When SrFeO3 (Pm-3m) is measured, the saturation moment per atom is 0.7 μB (in a saturating field, 4 K, pulsed-field magnetization along [111]). Calculations on strontium ferrate(IV) (R3m, no. 160) with r²SCAN+U (remark: the magnetic order is undecided) yield a net spin moment of 0.00 μB/atom.